compound & space group & system & method & remark & calculated band gap [eV] & experimental value \\
\hline
tetragonal Ir$_5$Ru & P4/mmm & (110) surface, slab thickness = 7.6 Å & LDA & - & 0.00 & - \\
La2SnO5 & Pbam & (010) surface, 9.7 Å film & HSE & - & 3.70 & - \\
orthorhombic Ag$_2$Au & Immm & - & r²SCAN+SOC & - & 0.00 & - \\
orthorhombic ordered Si$_{0.5}$Ge$_{0.5}$ & Pmma & (001) surface, 16.6 Å thick hydrogen-passivated film & HSE & - & 1.32 & Si0.5Ge0.5 (alloy, amorphous): optical gap 1.43 eV (film, hydrogenated a-Si,Ge:H, about 50 at.% Ge, magnetron sputtered, Tauc plot) \\
hexagonal Bi$_3$Au$_3$Ba & P6$_3$/m & (0001) surface, slab thickness = 7.2 Å & HSEsol+SOC & doubtful: the gap is so narrow that the bands may be crossed or inverted & 0.10 & - \\
orthorhombic ZnCd$_2$Se$_3$ & Cmc2$_1$ & (110) surface, slab thickness = 8.2 Å & HSE12 & - & 2.92 & bulk ZnCd2Se3 (alloy, P63mc): band gap 1.99 eV (295 K, photoluminescence) \\
tetragonal Zn$_5$Ag$_2$Rh & I4/mmm & (100) surface, slab thickness = 9.8 Å & LDA & - & 0.00 & - \\
cubic AlNiMoTa & F-43m & (110) surface, slab thickness = 6.5 Å & r²SCAN+rVV10 & - & 0.00 & - \\
monoclinic ordered Mg$_{0.5}$Zn$_{0.5}$MoO$_4$ & P2 & - & B3PW91 & - & 4.20 & - \\
RbCl3 & P-1 & - & HSE12s & doubtful: differences from other cells or methods may come from unequal k-meshes, smearings or other settings & 3.59 & - \\
cubic IrRuMgGe & F-43m & (110) surface, slab thickness = 4.3 Å & MS1 & - & 0.00 & - \\
tetragonal InAgZr$_2$ & P4/mmm & (110) surface, slab thickness = 4.4 Å & HLE17 & - & 0.00 & - \\